| Crystal | Symmetry | lab value | Functional | Volume per atom [Å^3/atom] |
|---|---|---|---|---|
| CuBiS2 | Pnma | volume 21.85 Å³/atom (diffraction) | PET-OMAD-S (machine-learned potential) | 21.2 |
| Sc3AlN4 | Pm-3m | - | r²SCAN+rVV10 | 10.8 |
| La3Sc | Pm-3m | - | DFT (LDA) | 29.9 |
| PdNi6AgIn4 | Pmm2 | - | DFT-r2SCAN | 16.4 |